DFT results

According to r²SCAN, the (107) surface of Ni2CuZn4 (I4/mmm) (slab: large) has an adsorption energy E_ads of H at the r2SCAN level of -0.60 eV, an adsorption energy E_ads of S at the r2SCAN level of -1.67 eV and a r²SCAN adsorption energy difference ΔE_H* − ΔE_S* of 1.07 eV.
According to r²SCAN+U, monoclinic red copper oxide (C2/m) has a shear modulus of 10 GPa and an E of 29 GPa. As measured, Cu2O (Pn-3m) has a Young's modulus of 30.12 GPa. As measured, Cu2O (cuprite, Pn-3m) has a shear modulus of 10.35 GPa.
According to HSE06, trigonal Dy₂CF₂ (P-3m1) (remark: 4f levels left out) has a theoretical direct band gap of 2.04 eV.
According to r²SCAN+rVV10, triclinic PtGe₂Si₃As₂(011) surface (P-1) has a work function of 4.87 eV.
According to HSE06, CdBeSe2 (I-42d) has a theoretical VBM–CBM gap of 2.78 eV.
According to r²SCAN, interstitial He in Ta6Ir2Pt5Sn7 (P1) (remark: in a cell of 20 atoms) has a binding energy Eb of one inserted He atom of -0.64 eV and a ΔV on adding one He atom of 2.2 Å³.
According to r²SCAN, orthorhombic Al₉Co₃Y₂ (Cmcm) has a density of 4.57 g/cc, an energy relative to the most stable decomposition products of -5 meV per atom, a cohesive energy Ec of 4.44 eV atom⁻¹ and a total density of states (TDOS) at EF of 0.41 per eV per atom.
According to r²SCAN, Ba2HfTi4O7N2 (I4/mmm) has a formation energy of -3.01 eV atom⁻¹.
At the r²SCAN level, trigonal MoNbTi (P3m1) shows a mean atomic volume of 16.7 Å³ per atom.
According to r²SCAN, interstitial O in Nb3B2 (P4/mbm) has a binding energy Eb of one inserted O atom of 1.67 eV, a ΔV on adding one O atom of 7.7 Å³ and a change in total magnetization of the cell upon insertion of one O atom of 0.00 μB.
According to r²SCAN, monoclinic Zr₄N₅(31-2) surface (C2/m) has a r2SCAN-calculated energy of nondissociative adsorption of CH₄ of -0.15 eV.
According to PBE0, Sm3TaO7 (Cmcm) has a formation energy of -3.50 eV atom⁻¹.